Simulation summary

1. 211 MAX phase Ta<sub>2</sub>AlC: HSE06 bulk modulus 207 GPa; vs experimental value: bulk modulus 251 GPa (by compression in a diamond-anvil cell)